{"compound": "Heusler InCu2Sc", "system": "biaxial ε_∥ = +1%, (001) plane", "method": "r²SCAN", "volume per atom [Å³ per atom]": 16, "expt.": "unstrained InCu2Sc (Fm-3m): volume = 16.09 Å³/atom (diffraction)"}